Calculated properties

Experiment gives SnO (P4/nmm) a smallest direct gap of 2.27 eV.
Q: What does HISS give for tin monoxide (SnO) (P63mc, hexagonal)?
A: The theoretical Eg^dir is 1.507 eV.

Task: estimate the HSE06+D3(BJ) result for Sb2S2Te (R3m, rhombohedral).
Answer: theoretical Eg^dir 0.876 eV and directionally averaged hole effective mass (harmonic mean) 0.610 m₀

Task: estimate the r2SCAN result for the calcium bismuth tin oxide CaBi2SnO6 (R3, rhombohedral) (+1% uniaxial strain along [11-20]).
Answer: theoretical Eg^dir 3.569 eV

Task: estimate the DSH result for MgCd2S2Te (P3m1, trigonal) (+1.5% biaxial strain in the (0001) plane).
Answer: theoretical Eg^dir 1.565 eV

Task: estimate the HISS result for CdZn3Ge2O8 (R-3m, rhombohedral) (on the lattice of CdZn3Sn2O8).
Answer: theoretical Eg^dir 3.353 eV

Q: What does r2SCAN+D3(BJ) give for the barium thorium fluoride BaThF6 (Fm-3m, cubic)?
A: The theoretical Eg^dir is 7.329 eV.

Q: What does GW (G0W0@r2SCAN) give for the strontium gold nitride Sr2AuN (R3m, rhombohedral)?
A: The theoretical Eg^dir is 1.165 eV.

Q: What does r2SCAN give for the rubidium lithium cadmium selenide RbLiCdSe2 (I-4m2, tetragonal)?
A: The theoretical Eg^dir is 2.053 eV.

Experiment gives unstrained WO3 (P21/c) a smallest direct gap of 3.5 eV (direct optical gap, photoelectrochemical).
Q: What does r2SCAN give for tungsten trioxide (WO3) (P-421m, tetragonal) (-2.25% biaxial strain in the (100) plane, other dimensions held) (remark: doubtful: the cells may differ in a second way, such as a distortion that only some of them made, so their differences needn't come from the stated change)?
A: The theoretical Eg^dir is 2.041 eV.

Task: estimate the r2SCAN result for the cadmium mercury zinc sulfide Cd3Hg2Zn3S8 (P3m1, trigonal) (at 3 GPa).
Answer: theoretical Eg^dir 1.052 eV

Experiment gives ZrTiO4 (alloy, Pbcn) a band gap of 3.65 eV (diffuse reflectance at room temperature).
Task: estimate the PBEsol result for zirconium titanate (ZrTiO4) (C2, monoclinic).
Answer: theoretical Eg^dir 2.971 eV

Q: What does LDA give for InGaAlP3 (P3m1) (+1.5% biaxial strain in the (0001) plane, other dimensions held)?
A: The theoretical Eg^dir is 0.849 eV.

When unstrained SiO2 (P42/mnm) is measured, the optical gap is 8.75 eV (single crystal, 290 K, optical absorption threshold).
Q: What does PBEsol give for α-cristobalite SiO2 (P41212) (+1% biaxial strain in the (100) plane)?
A: The theoretical Eg^dir is 5.536 eV.

Q: What does r2SCAN give for the gallium aluminum phosphide Ga3AlP4 (Amm2, orthorhombic) (on the lattice of Ga3AlAs4)?
A: The theoretical Eg^dir is 1.539 eV.

Q: What does r2SCAN+D3(BJ)-ATM give for Sb4S5 (P21, monoclinic)?
A: The theoretical Eg^dir is 1.788 eV.

Task: estimate the PBEsol0 result for CuInAl3GaS8 (R3m, rhombohedral).
Answer: theoretical Eg^dir 2.615 eV

Q: What does HSE06 give for Al8P4As3Sb (P3m1, trigonal) (-2.25% uniaxial strain along [11-20])?
A: The theoretical Eg^dir is 1.056 eV, the total energy per atom referenced to zero strain is 4.487 meV per atom and the uniaxial stress σ (positive in tension) is -2.865 GPa.

Task: estimate the HSE03 result for BaTeBr (Immm, orthorhombic).
Answer: theoretical Eg^dir 1.434 eV

Q: What does HSE06 give for SrCaO4 (C2) (-3% biaxial strain in the (001) plane)?
A: The theoretical Eg^dir is 5.624 eV, the total energy per atom referenced to zero strain is 12.94 meV per atom and the average in-plane normal stress (+ tensile, − compressive) is -4.876 GPa.

Task: estimate the r2SCANh+SOC result for Cs2TiBr5I (I4mm, tetragonal) (+0.5% biaxial strain in the (110) plane).
Answer: theoretical Eg^dir 1.917 eV, total energy per atom referenced to zero strain 0.095 meV per atom and average in-plane normal stress (+ tensile, − compressive) 0.081 GPa

In experiments on Cu2HgGeS4 (high-temperature orthorhombic, Pmn21), the band gap is 1.6 eV.
Task: estimate the PBE0 result for stannite-type Cu2HgGeS4.
Answer: theoretical Eg^dir 1.726 eV

Q: What does HSEsol give for Na2GeN2 (I4/mmm, tetragonal) (+0.75% biaxial strain in the (100) plane)?
A: The theoretical Eg^dir is 1.572 eV, the total energy per atom referenced to zero strain is 0.691 meV per atom and the average in-plane normal stress (+ tensile, − compressive) is 0.924 GPa.

Task: estimate the HSE06 result for AlGaSb2O8 (P2, monoclinic).
Answer: theoretical Eg^dir 3.723 eV

Task: estimate the HSE06 result for Ag2CuAsSe4 (I-4, tetragonal).
Answer: theoretical Eg^dir 0.672 eV and directionally averaged hole effective mass (harmonic mean) 0.221 m₀